* C15 Co₂Nb: optB88-vdW average volume per atom 12.6 A^3/atom; vs measured: volume = 12.95 Å³/atom (diffraction)
* tetragonal lanthanum tetraboride (space group P4/mbm, No. 127): r²SCAN+D3 average volume per atom 11.1 A^3/atom; vs measured: volume = 11.21 Å³/atom (diffraction)
* calcite-type manganese carbonate: LAK average volume per atom 10.4 A^3/atom; vs measured: volume = 10.29 Å³/atom (295 K, diffraction)
* orthoferrite TbFeO₃: HSE06 average volume per atom 11.3 A^3/atom; vs measured: volume = 11.39 Å³/atom (diffraction)
* cubic boron antimonide (space group F4̄3m, No. 216): r²SCAN-L average volume per atom 18.2 A^3/atom
* gahnite (zinc aluminate): BEEF-vdW average volume per atom 9.8 A^3/atom; vs measured: volume = 9.46 Å³/atom (diffraction)
* perovskite neodymium gallate: B3LYP average volume per atom 11.9 A^3/atom; vs measured: volume = 11.44 Å³/atom (diffraction)
* CaCu5-type lanthanum pentanickel: PBE average volume per atom 14.4 A^3/atom; vs measured: volume = 14.46 Å³/atom (diffraction)
* KInSe2 (space group C2/c): r2SCAN average volume per atom 32.2 A^3/atom; vs measured: volume = 31.17 Å³/atom (diffraction)
* pyrite-type manganese ditelluride: PBE0 average volume per atom 28.5 A^3/atom; vs measured: volume = 27.89 Å³/atom (diffraction)
* h-terbium indate: HSE06 average volume per atom 14.1 A^3/atom; vs measured: volume = 14.14 Å³/atom (273 K, diffraction)
* cubic lanthanum dihydride: HSE06 average volume per atom 15.0 A^3/atom; vs measured: volume = 15.17 Å³/atom (diffraction)
* CdCl2-type manganese(II) chloride: revPBE+D3 (remark: D3 may have made this false) average volume per atom 21.9 A^3/atom
* cubic lithium sulfide: PBE+D3 average volume per atom 14.4 A^3/atom; vs measured: volume = 15.62 Å³/atom (diffraction)
* wolframite indium tantalate: revPBE average volume per atom 12.7 A^3/atom; vs measured: volume = 11.98 Å³/atom (diffraction)
* half-Heusler zirconium nickel tin: r2SCAN average volume per atom 19.1 A^3/atom; vs measured: volume = 18.91 Å³/atom (diffraction)
* reedmergnerite (NaSi₃BO₈): vdW-DF-cx average volume per atom 11.5 A^3/atom; vs measured: volume = 11.30 Å³/atom (diffraction)
* tetragonal Ag₂KPS₄ (space group I4̄2m, No. 121): HSE06+D3 average volume per atom 21.6 A^3/atom; vs measured: volume = 22.56 Å³/atom (diffraction)
* chalcopyrite CdSnAs2 (space group I-42d): PBE0 average volume per atom 28.3 A^3/atom
* orthorhombic NiLuC₂ (space group Amm2, No. 38): BEEF-vdW average volume per atom 11.8 A^3/atom
* orthorhombic platinum silicide: PBE average volume per atom 15.4 A^3/atom; vs measured: volume = 14.95 Å³/atom (diffraction)
* Pd (space group Fm-3m): revPBE average volume per atom 15.7 A^3/atom; vs measured: volume = 14.71 Å³/atom (diffraction)
* U3Si (space group I4/mcm): PBE0 average volume per atom 18.6 A^3/atom; vs measured: volume = 19.77 Å³/atom (diffraction)
* orthorhombic Re₂P (space group Pnma, No. 62): vdW-DF-cx average volume per atom 13.6 A^3/atom; vs measured: volume = 13.62 Å³/atom (diffraction)
* farringtonite magnesium phosphate (space group P2₁/c, No. 14): rVV10 average volume per atom 12.5 A^3/atom; vs measured: volume = 12.18 Å³/atom (diffraction)
* 2MC-Sb₅O₇I: LDA average volume per atom 17.6 A^3/atom; vs measured: volume = 19.20 Å³/atom (diffraction)
* rhombohedral SnP₂S₆ (space group R3, No. 146): LAK average volume per atom 24.0 A^3/atom
* CsYHgSe3 (space group Cmcm): RPBE average volume per atom 35.0 A^3/atom; vs measured: volume = 30.65 Å³/atom (153 K, diffraction)
* vacancy-ordered double perovskite cesium hexabromostannate (space group Fm3̄m, No. 225): PBEsol average volume per atom 35.1 A^3/atom
* brucite magnesium hydroxide: PBEsol average volume per atom 7.9 A^3/atom; vs measured: volume = 8.20 Å³/atom (diffraction)
* kagome-staircase nickel orthovanadate: LDA average volume per atom 9.9 A^3/atom; vs measured: volume = 10.65 Å³/atom (diffraction)
* full-Heusler SnMnPd₂: vdW-DF-cx average volume per atom 15.9 A^3/atom; vs measured: volume = 16.25 Å³/atom (diffraction)